Q: What does r2SCAN+rVV10 give for Fe2BiSbO8 (Immm)?
A: The calculated energy band gap is 0.66 eV.

Q: What does DFT-PBEsol give for tetragonal CuTiHf (P4/mmm, tetragonal)?
A: The cell volume per atom is 16.5 Å³ per atom.

Q: What does r2SCAN+D3(BJ)-ATM give for monoclinic NaAsTi2O6 (C2/m, monoclinic)?
A: The reciprocal of the direction-averaged inverse hole effective mass is 1.489 mₑ.

Q: What does DFT-r2SCAN give for tetragonal LiMoTa2 (P4/mmm, tetragonal)?
A: The cell volume per atom is 16.1 Å³ per atom.

Q: What does DFT-HSE06 give for Ti3Zn2Ga (P4/mmm) (-1.5% biaxial strain in the (001) plane)?
A: The calculated energy band gap is 0.00 eV.

Task: estimate the DFT-PBEsol result for hexagonal Hf4AsN2S (P-6m2, hexagonal).
Answer: incompressibility 197 GPa

Q: What does DFT-HSE06 give for MgLaPd2Ga (I-4m2)?
A: The lowest zone-centre optic mode frequency (negative when imaginary) is 77.08 1/cm.

Q: What does HISS give for cubic PtTa3 (Pm-3n, cubic)?
A: The polycrystalline P-wave velocity is 4.879 km s⁻¹, the shear sound speed (polycrystalline) is 2.691 km s⁻¹ and the Debye temperature from elastic constants is 346.6 K.

Q: What does SevenNet-0 (machine-learned potential) give for cubic Sr3BaO4 (Pm-3m, cubic)?
A: The lowest zone-centre optic mode frequency (negative when imaginary) is 84.25 1/cm.

Task: estimate the DFT-HSE06 result for MgAu2SnTe4 (I-4) (remark: doubtful: the gap is so narrow that the bands may be inverted).
Answer: average electron effective mass 0.03 mₑ

Q: What does PBEsol+DMFT give for tetragonal PtRu (P4/nmm, tetragonal)?
A: The maximum dynamically screened moment of a d shell in the paramagnetic state is 0.133 μB, the largest instantaneous d-shell moment m_inst is 1.595 μB and the m*/m_band is 1.128.

Task: estimate the mBEEF result for tetragonal AlGaLi2O4 (I-4, tetragonal) (remark: doubtful).
Answer: reciprocal of the direction-averaged inverse hole effective mass 3.570 mₑ

Q: What does DFT (LDA) give for rhombohedral Ti2SiN (R-3m, rhombohedral)?
A: The DOS within ~0.2 eV of EF is 0.625 states/eV per atom and the mean Fermi speed is 4.247 10⁵ m/s.

Task: estimate the HISS result for ZrAu2Zn (P4/mmm).
Answer: calculated energy band gap 0.00 eV

Q: What does DFT-PBEsol give for tetragonal Ga5PAs4 (I-4m2, tetragonal) (+0.8% biaxial strain in the (001) plane)?
A: The cell volume per atom is 22.3 Å³ per atom.

Q: What does DFT-r2SCAN give for trigonal Zn2MgO3 (P3m1, trigonal) (+4.5% biaxial strain in the (0001) plane)?
A: The calculated minimum vertical band gap is 1.631 eV.
Experiment gives Zn2MgO3 (alloy, P63mc) a band gap of 3.99 eV (film, optical transmission).

Task: estimate the DFT-PBEsol result for rhombohedral Ga4InAsP4 (R3m, rhombohedral).
Answer: average electron effective mass 0.10 mₑ

Task: estimate the DFT-PBEsol result for Cu2GaBTe4 (I-4) (-1% uniaxial strain along [100]).
Answer: energy difference ΔE with respect to the unstrained lattice 0.452 meV atom⁻¹ and σ (uniaxial, tension positive) -0.602 GPa

Task: estimate the r2SCAN+D4 result for CsKRb2Br4F4 (Amm2).
Answer: cell volume per atom 27.0 Å³ per atom

Task: estimate the DFT-r2SCAN result for YHfPtPd (F-43m).
Answer: DOS within ~0.2 eV of EF 0.752 states/eV per atom and mean Fermi speed 5.032 10⁵ m/s

Task: estimate the DFT-PBEsol result for rhombohedral Ni3Pt2 (R-3m, rhombohedral).
Answer: DOS within ~0.2 eV of EF 1.524 states/eV per atom, degree of spin polarisation around EF -70.96 % and largest single-site spin moment (m_max) 0.764 μB

Task: estimate the sX-LDA result for hexagonal Al2AuAgO4 (P-6m2, hexagonal) (at 2.5 GPa).
Answer: calculated minimum vertical band gap 3.397 eV

Task: estimate the rVV10 result for W2Sn2SSe7 (P3m1).
Answer: DOS within ~0.4 eV of EF 0.279 states/eV per atom

Task: estimate the r2SCAN+SOC result for tetragonal Ru6HfTa (P4/mmm, tetragonal).
Answer: E_form -0.20 eV/atom

Task: estimate the PET-OMAD-S (machine-learned potential) result for cubic Pd2HfMg (Fm-3m, cubic).
Answer: incompressibility 132 GPa

Task: estimate the HISS result for monoclinic SnNbS4 (C2/m, monoclinic).
Answer: DOS within ~0.4 eV of EF 0.286 states/eV per atom

Task: estimate the DFT-PBEsol result for BaZnOSe (P63mc).
Answer: εs 12.0

Q: What does DFT-PBEsol give for monoclinic Ga3RhY2 (Cm, monoclinic)?
A: The electron-phonon resistivity at 300 K is 46.2 uOhm cm.

Task: estimate the DFT-PBEsol result for monoclinic Sn2Ge2S3Se (Cm, monoclinic) (+2% biaxial strain in the (001) plane).
Answer: cell volume per atom 23.0 Å³ per atom

Q: What does DFT-PBEsol give for tetragonal Sn4Ni (I4/mmm, tetragonal) (+2.4% biaxial strain in the (001) plane) (remark: without LO-TO splitting)?
A: The highest phonon wavenumber at q = 0 (without LO–TO splitting) is 165 1/cm.

Q: What does mBJ give for CaZn4Se4Te (Imm2) (+1.5% shear strain between [100] and [010])?
A: The calculated energy band gap is 2.37 eV.

Task: estimate the DFT-PBEsol result for triclinic AgTiF6 (P-1, triclinic).
Answer: lowest zone-centre optic mode frequency (negative when imaginary) 71.27 1/cm